First-principles data

With GGA-PBEsol, we obtain for Mo substituting for Ta in Ba3MgTa2O9 (P-3m1) (1 in 6) a calculated widest gap near the Fermi level of 2.419 eV and a calculated gap between filled and empty levels of 0.000 eV. Calculations on neutral antisite Ti on the Mg sublattice in TiAg2MgSe4 (I-4) (32-atom cell, from the pure elements) with r²SCAN yield a formation energy of 1.07 eV. Calculations on YTaO4 (Pmn21) with GGA-PBEsol yield a volume of 12.5 Å³ per atom. Experiment gives YTaO4 (P2/c) a volume of 12.25 Å³/atom (diffraction). With GGA-PBEsol, we obtain for CuCoLa2O6 (R-3) a density of states within about 0.2 eV of the Fermi level of 0.593 states/eV per atom, a spin polarisation near the Fermi level of -93.31 %, a shear modulus (Hill average) of 54.42 GPa, a Young's modulus (Hill average) of 148.3 GPa, an elastic constant C11 of 251.3 GPa and an elastic constant C12 of 155.4 GPa. With GGA-PBEsol, we obtain for a neutral Y-site vacancy (next to 4 Zn) in ZnAgY4 (P4/mmm) (24-atom cell) a density of states within about 0.4 eV of the Fermi level of 1.143 states/eV per atom. Calculations on vanadium on the Pt site in PtZrSe2Te2 (P-3m1) (1 in 4) with HSE yield a density of states within about 0.4 eV of the Fermi level of 0.170 states/eV per atom, a spin polarisation near the Fermi level of -1.75 %, a net spin moment of the cell of 1.115 μB and a largest spin moment on one atom of 1.735 μB. With r²SCAN, we obtain for the (101) surface of rutile MoO2 (P42/mnm) (7.8 Å film) (remark: doubtful) a density of states within about 0.2 eV of the Fermi level of 0.283 states/eV per atom and a spin polarisation near the Fermi level of 52.81 %. With GGA-PBEsol, we obtain for the (11-20) face of NiCoFe2 (R3m) (7.4 Å film) (remark: doubtful: the cells may differ in a second way, such as a distortion that only some of them made, so their differences needn't come from the stated change) a work function of 4.24 eV. With optB88-vdW, we obtain for Ni4CaSb2 (P42/mnm) (remark: doubtful: it includes the strain energy of another functional's geometry) a formation energy of -0.27 eV per atom. With r²SCAN, we obtain for a thin film exposing the (11-20) face of CoCuK2H6 (about 11 Å thick (on the ordered crystal's own axes), with F for the outermost H) a calculated smallest direct gap of 1.193 eV. With optB88-vdW, we obtain for La9In3N2 (P-3m1) a density of states within about 0.4 eV of the Fermi level of 0.838 states/eV per atom. With r2SCAN+rVV10, we obtain for C on the N site (site 2 of 4) in ScYN2 (P2/m) (1 in 12) a substitution energy of 4.13 eV.